Computed values

- Tb3Ni4Cd2 in Immm, no. 71: r²SCAN volume 19.2 Å³ per atom
- Ca5Pd2Ge in Ima2, no. 46: r²SCAN volume 26.8 Å³ per atom
- CrB-type vanadium monoboride: r²SCAN volume 9.0 Å³ per atom [experiment: volume = 9.16 Å³/atom (295 K, diffraction)]
- YRu2P2 in I4/mmm, no. 139: GGA-PBEsol volume 15.2 Å³ per atom
- GdSBr in R-3m, no. 166: r2SCAN+rVV10 volume 28.5 Å³ per atom
- BaErCuSe3 in Cmcm, no. 63: r²SCAN volume 25.5 Å³ per atom
- Ca2ZrS4 in Cmmm, no. 65: r²SCAN volume 25.0 Å³ per atom
- Zr11Te8 in C2/m, no. 12: r2SCAN+rVV10 volume 26.8 Å³ per atom
- double perovskite Ba2MgTeO6: r²SCAN volume 13.5 Å³ per atom
- LaN (lanthanum mononitride) in R3m, no. 160: r²SCAN volume 18.8 Å³ per atom [experiment: LaN (Fm-3m): volume = 18.30 Å³/atom (diffraction)]
- NdIr2P2 in P4/nmm, no. 129: r²SCAN volume 16.6 Å³ per atom
- Na4Mg3Sb2O10 in C2/m: r²SCAN volume 11.6 Å³ per atom
- LiAlS2 (lithium aluminum disulfide) in Pna2_1, no. 33: r²SCAN volume 19.9 Å³ per atom
- SrIr2 in Fd-3m, no spin: r²SCAN volume 19.0 Å³ per atom
- Rb2ZrO3 (rubidium metazirconate) in Pnma, no. 62: r²SCAN volume 19.6 Å³ per atom
- Tl2ZnF4 in I4/mmm, no. 139: r²SCAN volume 16.8 Å³ per atom